Computed values

Y2PtZn (P4/mmm, No. 123)
functional: BLYP
mean atomic volume: 22.7 Å^3/atom

Al4SeS3 (Pm, No. 6)
functional: PBEsol
remark: doubtful
mean atomic volume: 23.5 Å^3/atom

Ta5NbC6 (Pmmm), -0.75% biaxial strain in the (001) plane
functional: PBEsol
mean atomic volume: 10.8 Å^3/atom

Ga2AlAs3 (Imm2)
functional: PET-OMat-S (machine-learned potential)
mean atomic volume: 23.7 Å^3/atom

ZnTeCl (P2_1/m, No. 11)
functional: LDA
mean atomic volume: 26.0 Å^3/atom

GaAlN2 (P3m1, No. 156)
functional: PBE
mean atomic volume: 11.2 Å^3/atom

Sr2BiNbO6 (I4/m)
functional: r2SCAN
mean atomic volume: 14.8 Å^3/atom

HfTaPd2Si4 (Pm, No. 6), +1% isotropic strain within the (100) plane
functional: r2SCAN
mean atomic volume: 16.1 Å^3/atom

Ge3HfO8 (C2/m)
functional: MACE-MPA-0+D3(BJ) (machine-learned potential)
mean atomic volume: 10.2 Å^3/atom

B2 CoAl, -0.5% isotropic strain within the (001) plane
functional: EAM (force field)
mean atomic volume: 13.1 Å^3/atom

Al3As2Sb (I-4m2, No. 119), uniaxial strain ε = -1.5% along [001]
functional: MACE-MPA-0 (machine-learned potential)
mean atomic volume: 25.2 Å^3/atom

HfZrCrN3 (P3m1, No. 156)
functional: SevenNet-l3i5 (machine-learned potential)
remark: not the ground state
mean atomic volume: 10.8 Å^3/atom

AlCu (P-6m2)
functional: BLYP
mean atomic volume: 14.4 Å^3/atom
lab value: AlCu (C2/m): volume = 14.03 Å³/atom (diffraction)

2H-CdI2 (P-3m1, No. 164)
functional: rVV10
mean atomic volume: 36.5 Å^3/atom
lab value: CdI2 (P3m1): volume = 35.48 Å³/atom (diffraction)

CuCoSe2 (P3m1)
functional: PBE
remark: not the ground state
mean atomic volume: 20.0 Å^3/atom

TiNb3Li4 (Im-3m), -3% biaxial strain in the (111) plane
functional: PBEsol
mean atomic volume: 14.3 Å^3/atom

SrTaNb2O6 (Amm2, No. 38), uniaxial strain ε = +0.8% along [001]
functional: SevenNet-l3i5 (machine-learned potential)
mean atomic volume: 13.2 Å^3/atom

VAl (P-6m2)
functional: PET-OMat-S (machine-learned potential)
mean atomic volume: 14.6 Å^3/atom

alpha-PbO2-type TiO2
functional: PBEsol
mean atomic volume: 10.2 Å^3/atom
lab value: TiO2 (P42/mnm): volume = 10.41 Å³/atom (diffraction)

SnSi7 (I-42m, No. 121)
functional: PBEsol
mean atomic volume: 21.5 Å^3/atom

CdZn2Al2O6 (R3m)
functional: MACE-MPA-0+D3(BJ) (machine-learned potential)
mean atomic volume: 11.3 Å^3/atom

In4AlN2Sb3 (R3m)
functional: PBE
mean atomic volume: 26.3 Å^3/atom

TiNbSi2 (Immm), +1% biaxial strain in the (001) plane
functional: PET-MAD-S 1.6 (machine-learned potential)
mean atomic volume: 15.3 Å^3/atom

AuCl (I41/amd)
functional: MACE-MPA-0 (machine-learned potential)
mean atomic volume: 29.3 Å^3/atom

W2SSe2Te (P3m1, No. 156), 13% unlike-species pairs, P3m1 ordering
functional: SevenNet-l3i5+D3(BJ) (machine-learned potential)
mean atomic volume: 20.5 Å^3/atom

Ti2SiGe (C2/m), +2.4% biaxial strain in the (001) plane
functional: r2SCAN
mean atomic volume: 15.6 Å^3/atom

defect pyrochlore AgTaO3
functional: PBEsol
mean atomic volume: 14.1 Å^3/atom
lab value: AgTaO3 (R3c): volume = 12.10 Å³/atom (diffraction)

Sn2Ge3Se5 (C2/m, No. 12), +1% isotropic strain within the (001) plane
functional: rev-vdW-DF2
mean atomic volume: 25.7 Å^3/atom

ScVC2 (R-3m, No. 166), +2.4% isotropic strain within the (10-10) plane
functional: PET-OMat-S (machine-learned potential)
mean atomic volume: 10.9 Å^3/atom

Hf2SnSe6 (P-3m1, No. 164)
functional: rev-vdW-DF2
mean atomic volume: 25.4 Å^3/atom

Ge5Si3 (P3m1), +2.4% biaxial strain in the (0001) plane
functional: PET-OMat-S (machine-learned potential)
mean atomic volume: 23.3 Å^3/atom

Cs4NBr (P-43m)
functional: revPBE
mean atomic volume: 70.6 Å^3/atom